Task: estimate the LDA result for tetragonal scheelite BiO4V (space group I41/a) (-1% [001] uniaxial strain).
Answer: V/N 12.4 Å³/atom
As measured, unstrained BiO4V (Pbcn) has a volume of 13.44 Å³/atom (diffraction).

Q: What does r2SCAN give for orthorhombic CHf2N (space group Pmmn)?
A: The V/N is 12.1 Å³/atom.

Task: estimate the PET-OMat-S+D3(BJ) (machine-learned potential) result for tetragonal GeP4SnZn2 (space group I-4).
Answer: V/N 21.0 Å³/atom

Q: What does HSE06 give for orthorhombic Cs2FI3V (space group Immm) (+3% [010] uniaxial strain)?
A: The maximum atom-resolved spin moment is 2.475 μB, the strain energy is 3.264 meV/atom and the tension-positive uniaxial stress is 0.894 GPa.

Task: estimate the PET-OMat-S (machine-learned potential) result for HfTaNbAu (space group I4/mmm).
Answer: Voigt–Reuss–Hill shear modulus 49.66 GPa, polycrystalline Young's modulus (Hill) 134.4 GPa, ω_max(Γ) of the simulation cell 202.9 cm^-1, mixing energy relative to Ta2NbAu and Hf2NbAu in the P4/mmm structure -10.44 meV/atom, Poisson's ratio (Voigt–Reuss–Hill average) 0.353 and polycrystalline longitudinal elastic wave velocity v_l 3.916 km s⁻¹

Task: estimate the r2SCAN result for CsBiN (space group C2/m).
Answer: ΔE_f -0.32 eV/atom

Task: estimate the N12 result for tetragonal FeGeLa3 (space group P4mm) (using the La3FeSn cell parameters).
Answer: calculated electronic band gap 0.00 eV

Task: estimate the PET-MAD-S 1.6+D3(BJ) (machine-learned potential) result for trigonal CdTe8Zn7 (space group P3m1).
Answer: V/N 28.7 Å³/atom

Task: estimate the LDA result for tetragonal Ag2MgSe4Sn (space group P-42m) (-1.5% [001] uniaxial strain).
Answer: electronic DOS in a window of about ±0.2 eV centered on the Fermi energy 0.113 states/eV per atom

Task: estimate the BEEF-vdW result for cubic AgInLaMg (space group F-43m).
Answer: V/N 25.8 Å³/atom

Task: estimate the r2SCAN result for orthorhombic AgF3Na2 (space group Immm).
Answer: total (electronic + ionic) dielectric constant 6.8

Task: estimate the LDA result for Cs4TlBr5 (space group I4) (+0.5% biaxial strain in the (001) plane).
Answer: strain energy 0.365 meV/atom and half-trace of the in-plane stress tensor (compression negative) 0.286 GPa